Simulation summary

r²SCAN run on K₃NaP₂O₆F₂ (P3̄m1) finished: bulk over shear modulus = 2.15, longitudinal sound speed = 4.78 km/s, transverse sound speed = 2.56 km/s, mean sound speed = 2.86 km/s, Debye temperature = 346 K, minimum lattice thermal conductivity = 0.91 W/(m K)
r2SCAN+U run on Ca3NiTiO6 (R-3c) finished: bulk over shear modulus = 1.73, longitudinal sound speed = 7.26 km/s, transverse sound speed = 4.15 km/s, mean sound speed = 4.61 km/s, Debye temperature = 601 K, minimum lattice thermal conductivity = 1.7 W/(m K)
r²SCAN run on In15SnO24 (C2) (remark: metallic, and in good metals electrons carry most of the heat) finished: bulk over shear modulus = 2.69, longitudinal sound speed = 5.97 km/s, transverse sound speed = 2.98 km/s, mean sound speed = 3.34 km/s, Debye temperature = 421 K, minimum lattice thermal conductivity = 1.2 W/(m K)
r²SCAN run on La2Au4GeBi (P-3m1) (remark: metallic, and in good metals electrons carry most of the heat) finished: bulk over shear modulus = 5.17, longitudinal sound speed = 2.98 km/s, transverse sound speed = 1.17 km/s, mean sound speed = 1.33 km/s, Debye temperature = 137 K, minimum lattice thermal conductivity = 0.35 W/(m K)
r²SCAN run on CaIr4Ge2 (P42/mnm) (remark: metallic, and in good metals electrons carry most of the heat) finished: bulk over shear modulus = 2.58, longitudinal sound speed = 4.68 km/s, transverse sound speed = 2.37 km/s, mean sound speed = 2.65 km/s, Debye temperature = 310 K, minimum lattice thermal conductivity = 0.81 W/(m K)
r2SCAN+rVV10 run on Ag₃As₁₁ (Cm) finished: bulk over shear modulus = 2.12, longitudinal sound speed = 3.68 km/s, transverse sound speed = 1.98 km/s, mean sound speed = 2.21 km/s, Debye temperature = 227 K, minimum lattice thermal conductivity = 0.51 W/(m K)
r²SCAN run on FeSi2 (C2/m) finished: bulk over shear modulus = 1.60, longitudinal sound speed = 7.93 km/s, transverse sound speed = 4.63 km/s, mean sound speed = 5.14 km/s, Debye temperature = 667 K, minimum lattice thermal conductivity = 1.8 W/(m K); vs expt.: FeSi2 (Cmce): mean speed of sound 5.663 km/s (average sound velocity), Debye temperature 613 K (calorimetric)
r²SCAN run on Ca₃Zn₂Al₄ (C2/m) (remark: metallic, and in good metals electrons carry most of the heat) finished: bulk over shear modulus = 1.22, longitudinal sound speed = 6.00 km/s, transverse sound speed = 3.75 km/s, mean sound speed = 4.14 km/s, Debye temperature = 439 K, minimum lattice thermal conductivity = 0.96 W/(m K)
r²SCAN run on V₁₂RhSi₃ (Pmmm) (remark: metallic, and in good metals electrons carry most of the heat) finished: bulk over shear modulus = 2.08, longitudinal sound speed = 7.39 km/s, transverse sound speed = 4.00 km/s, mean sound speed = 4.46 km/s, Debye temperature = 566 K, minimum lattice thermal conductivity = 1.6 W/(m K)
r2SCAN+rVV10 run on C₁₄H₁₈N₄O₁₂Zn (P1̄) finished: bulk over shear modulus = 2.33, longitudinal sound speed = 4.05 km/s, transverse sound speed = 2.12 km/s, mean sound speed = 2.37 km/s, Debye temperature = 340 K, minimum lattice thermal conductivity = 1.1 W/(m K)
r²SCAN run on Ti3Ir3Ge2Si (P-62m) (remark: metallic, and in good metals electrons carry most of the heat) finished: bulk over shear modulus = 2.13, longitudinal sound speed = 5.68 km/s, transverse sound speed = 3.05 km/s, mean sound speed = 3.41 km/s, Debye temperature = 413 K, minimum lattice thermal conductivity = 1.1 W/(m K)
r²SCAN run on HfGe (Pnma) (remark: metallic, and in good metals electrons carry most of the heat) finished: bulk over shear modulus = 1.89, longitudinal sound speed = 4.51 km/s, transverse sound speed = 2.51 km/s, mean sound speed = 2.80 km/s, Debye temperature = 317 K, minimum lattice thermal conductivity = 0.77 W/(m K)
r²SCAN run on ScHf₃Ni₄ (Pm) (remark: metallic, and in good metals electrons carry most of the heat) finished: bulk over shear modulus = 3.57, longitudinal sound speed = 4.36 km/s, transverse sound speed = 1.97 km/s, mean sound speed = 2.22 km/s, Debye temperature = 262 K, minimum lattice thermal conductivity = 0.72 W/(m K)
r²SCAN run on Ca2PtGa (P21/m) (remark: metallic, and in good metals electrons carry most of the heat) finished: bulk over shear modulus = 2.64, longitudinal sound speed = 3.61 km/s, transverse sound speed = 1.81 km/s, mean sound speed = 2.03 km/s, Debye temperature = 207 K, minimum lattice thermal conductivity = 0.47 W/(m K)
r2SCAN+rVV10 run on Sr₃LaBi₃ (P2₁3) finished: bulk over shear modulus = 1.60, longitudinal sound speed = 3.19 km/s, transverse sound speed = 1.87 km/s, mean sound speed = 2.07 km/s, Debye temperature = 186 K, minimum lattice thermal conductivity = 0.35 W/(m K)
r2SCAN+U run on Ag₂Ni₃F₈ (C2/m) finished: bulk over shear modulus = 4.18, longitudinal sound speed = 4.17 km/s, transverse sound speed = 1.77 km/s, mean sound speed = 2.01 km/s, Debye temperature = 250 K, minimum lattice thermal conductivity = 0.75 W/(m K)
r²SCAN run on Ca₂In₂O₅ (Pnma) finished: bulk over shear modulus = 2.34, longitudinal sound speed = 5.80 km/s, transverse sound speed = 3.03 km/s, mean sound speed = 3.39 km/s, Debye temperature = 417 K, minimum lattice thermal conductivity = 1.1 W/(m K)
r²SCAN run on Hf₂Ni₂Cu (Immm) (remark: metallic, and in good metals electrons carry most of the heat) finished: bulk over shear modulus = 2.92, longitudinal sound speed = 4.52 km/s, transverse sound speed = 2.19 km/s, mean sound speed = 2.46 km/s, Debye temperature = 297 K, minimum lattice thermal conductivity = 0.81 W/(m K)
r2SCAN+rVV10 run on Sb₂As (C2/m) (remark: metallic, and in good metals electrons carry most of the heat) finished: bulk over shear modulus = 1.76, longitudinal sound speed = 3.40 km/s, transverse sound speed = 1.93 km/s, mean sound speed = 2.15 km/s, Debye temperature = 215 K, minimum lattice thermal conductivity = 0.46 W/(m K)
r²SCAN run on Sc₂MnGa₈ (P4/mmm) (remark: metallic, and in good metals electrons carry most of the heat) finished: bulk over shear modulus = 1.72, longitudinal sound speed = 4.80 km/s, transverse sound speed = 2.75 km/s, mean sound speed = 3.05 km/s, Debye temperature = 356 K, minimum lattice thermal conductivity = 0.88 W/(m K)
r2SCAN+rVV10 run on Y₄Sb₂AsTe (P2/m) (remark: metallic, and in good metals electrons carry most of the heat) finished: bulk over shear modulus = 1.56, longitudinal sound speed = 4.70 km/s, transverse sound speed = 2.76 km/s, mean sound speed = 3.06 km/s, Debye temperature = 300 K, minimum lattice thermal conductivity = 0.62 W/(m K)
r²SCAN run on Y5Ru4Zn (P4/mmm) (remark: metallic, and in good metals electrons carry most of the heat) finished: bulk over shear modulus = 2.30, longitudinal sound speed = 4.57 km/s, transverse sound speed = 2.40 km/s, mean sound speed = 2.68 km/s, Debye temperature = 293 K, minimum lattice thermal conductivity = 0.70 W/(m K)
r²SCAN run on CaLaAu2Zn2 (P-3m1) (remark: metallic, and in good metals electrons carry most of the heat) finished: bulk over shear modulus = 3.82, longitudinal sound speed = 3.12 km/s, transverse sound speed = 1.37 km/s, mean sound speed = 1.55 km/s, Debye temperature = 163 K, minimum lattice thermal conductivity = 0.41 W/(m K)
r²SCAN run on HoNiGe (Pnma) (remark: metallic, and in good metals electrons carry most of the heat) finished: bulk over shear modulus = 1.79, longitudinal sound speed = 4.64 km/s, transverse sound speed = 2.62 km/s, mean sound speed = 2.92 km/s, Debye temperature = 336 K, minimum lattice thermal conductivity = 0.82 W/(m K)
r2SCAN+U run on CaFeV(P₂O₇)₂ (P1) finished: bulk over shear modulus = 1.52, longitudinal sound speed = 6.29 km/s, transverse sound speed = 3.72 km/s, mean sound speed = 4.13 km/s, Debye temperature = 529 K, minimum lattice thermal conductivity = 1.4 W/(m K)
r2SCAN+rVV10 run on Cs₂Be₂S₃ (C2/c) finished: bulk over shear modulus = 2.57, longitudinal sound speed = 3.06 km/s, transverse sound speed = 1.55 km/s, mean sound speed = 1.73 km/s, Debye temperature = 169 K, minimum lattice thermal conductivity = 0.37 W/(m K)
r2SCAN+rVV10 run on spinel Y₂CdSe₄ finished: bulk over shear modulus = 3.20, longitudinal sound speed = 4.10 km/s, transverse sound speed = 1.92 km/s, mean sound speed = 2.17 km/s, Debye temperature = 211 K, minimum lattice thermal conductivity = 0.47 W/(m K)
r²SCAN run on ZnGeAs₂ (R3m) (remark: metallic, and in good metals electrons carry most of the heat) finished: bulk over shear modulus = 1.97, longitudinal sound speed = 4.57 km/s, transverse sound speed = 2.51 km/s, mean sound speed = 2.80 km/s, Debye temperature = 294 K, minimum lattice thermal conductivity = 0.66 W/(m K); vs expt.: ZnGeAs2 (I-42d): transverse speed of sound 2.73 km/s, Debye temperature 263 K (from elastic constants)
r²SCAN run on RhPt₂Zn₆ (C2/m) (remark: metallic, and in good metals electrons carry most of the heat) finished: bulk over shear modulus = 2.67, longitudinal sound speed = 4.33 km/s, transverse sound speed = 2.17 km/s, mean sound speed = 2.43 km/s, Debye temperature = 301 K, minimum lattice thermal conductivity = 0.83 W/(m K)
r2SCAN+U run on Cr₂O₅ (P2₁2₁2₁) finished: bulk over shear modulus = 1.31, longitudinal sound speed = 5.43 km/s, transverse sound speed = 3.34 km/s, mean sound speed = 3.68 km/s, Debye temperature = 458 K, minimum lattice thermal conductivity = 1.2 W/(m K)
r²SCAN run on Ag₂ZnSiO₄ (Pc) finished: bulk over shear modulus = 6.16, longitudinal sound speed = 4.80 km/s, transverse sound speed = 1.76 km/s, mean sound speed = 1.99 km/s, Debye temperature = 253 K, minimum lattice thermal conductivity = 0.84 W/(m K)
r²SCAN run on Ba₂Pt₆GaP (R3̄m) (remark: metallic, and in good metals electrons carry most of the heat) finished: bulk over shear modulus = 3.93, longitudinal sound speed = 3.64 km/s, transverse sound speed = 1.59 km/s, mean sound speed = 1.79 km/s, Debye temperature = 193 K, minimum lattice thermal conductivity = 0.50 W/(m K)